In the lab, Na2O3Pt (C2/c) shows a volume of 11.23 Å³/atom (diffraction).
Q: What does r²SCAN give for alpha-Na$_2$O$_3$Pt [No. 15]?
A: The average volume per atom is 11.2 Å³ per atom.

In the lab, ZnIn2S4 (Fd-3m) shows a volume of 21.21 Å³/atom (diffraction).
Task: estimate the r²SCAN result for cubic ZnIn2S4 [Fd-3m].
Answer: average volume per atom 21.5 Å³ per atom